Simulation summary

In experiments on unstrained LuVO4 (I41/amd), the volume is 12.80 Å³/atom (298 K, diffraction). At the r²SCAN level, zircon-type LuVO4 (I41/amd) (+2.4% uniaxial strain along [001]) shows an average volume per atom of 13 Å³ per atom.

According to HSE, CuAl7 (#65) has a formation energy from the elements of 0.0 eV atom⁻¹.